C₄Si₂VW in P3m1, trigonal (2 + 2 superlattice) was studied in DFT (PBE), where its V/N equals 11.4 Å³ per atom.

CdHg₂S₃Se₃Zn₃ in Cm, monoclinic (1 + 1 superlattice) was studied in DFT (PBE), where its V/N equals 25.0 Å³ per atom.

Within DFT (r2SCAN), N₂TaZr in C2/m, monoclinic is found to have a V/N of 11.3 Å³ per atom.

KNaNbO₆Ta in R3, rhombohedral (2 + 2 superlattice) was studied in DFT (PBE), where its V/N equals 12.9 Å³ per atom.

Ta4CN2 in I-4m2 was studied in PET-OMat-S (machine-learned potential), where its V/N equals 12.1 Å³ per atom.

Within SevenNet-l3i5 (machine-learned potential), C₄NbTa₂V in P6̄m2, hexagonal (1 + 1 superlattice) is found to have a V/N of 11.2 Å³ per atom.

ordered Sn₀.₇₅Si₀.₁₂₅Ge₀.₁₂₅ in P4̄m2, tetragonal (1 + 1 superlattice) was studied in PET-MAD-S 1.6 (machine-learned potential), where its V/N equals 31.8 Å³ per atom.

Within PBE+D3(BJ), ordered Hg₀.₅Zn₀.₅S in P3m1, trigonal is found to have a V/N of 22.5 Å³ per atom.

Ruddlesden–Popper Li₂O₇SrTa₂ in I4/mmm, tetragonal was studied in SevenNet-0 (machine-learned potential), where its V/N equals 12.2 Å³ per atom. Experimentally, it has a volume of 11.83 Å³/atom (diffraction).

CdMg₂P₂ in P4̄m2, tetragonal was studied in PBE+D3, where its V/N equals 20.0 Å³ per atom.

BaHfO₆SnSr in F4̄3m, cubic (1 + 1 superlattice) was studied in DFT (PBE), where its V/N equals 14.3 Å³ per atom.

Within DFT (PBEsol), W₂N (ditungsten nitride) in R3̄m, rhombohedral is found to have a V/N of 11.9 Å³ per atom.

CdHgTe2 in P3m1 was studied in SevenNet-0+D3(BJ) (machine-learned potential), where its V/N equals 35.1 Å³ per atom.

Within PET-OMat-S (machine-learned potential), cubic BaZrO3 in Pm-3m is found to have a V/N of 15.2 Å³ per atom. As measured, it has a volume of 14.73 Å³/atom (diffraction).

CuAu-ordered GaAs₀.₅P₀.₅ (1 + 1 superlattice) was studied in DFT (PBE), where its V/N equals 22.2 Å³ per atom.

Within DFT-LDA, PtIrCo in P3m1 (remark: not the ground state) is found to have a V/N of 13.1 Å³ per atom.

Within MACE-MPA-0 (machine-learned potential), YGaSc4N6 in P2/m (1 + 1 superlattice) is found to have a V/N of 11.8 Å³ per atom.

ordered Sn₀.₅Si₀.₂₅Ge₀.₂₅ in P2/c, monoclinic (2 + 2 superlattice) was studied in PET-OMAD-S (machine-learned potential), where its V/N equals 27.6 Å³ per atom.

KLaTi2O6 in Pmm2 was studied in SevenNet-0+D3(BJ) (machine-learned potential), where its V/N equals 12.0 Å³ per atom.

ordered Si₀.₅Ge₀.₅ in Pbcm, orthorhombic (2 + 2 superlattice) was studied in PET-OMat-S (machine-learned potential), where its V/N equals 22.0 Å³ per atom.

AlGaIn₂P₄ in Pm, monoclinic (1 + 1 superlattice) was studied in MACE-MPA-0 (machine-learned potential), where its V/N equals 23.7 Å³ per atom.

Within GFN1-xTB (tight binding), ordered AlAs₀.₅P₀.₅ in R3m, rhombohedral (2 + 2 superlattice) is found to have a V/N of 21.5 Å³ per atom.

Within DFT (PBE), ordered PtGe₀.₅Si₀.₅ in Pmc2₁, orthorhombic is found to have a V/N of 16.2 Å³ per atom.

Within EAM (force field), Fe₂NiPt in P4/mmm, tetragonal (4 + 4 superlattice) (remark: doubtful: it relaxed to a cell whose proportions differ from the given one's by over 8%) is found to have a V/N of 12.0 Å³ per atom.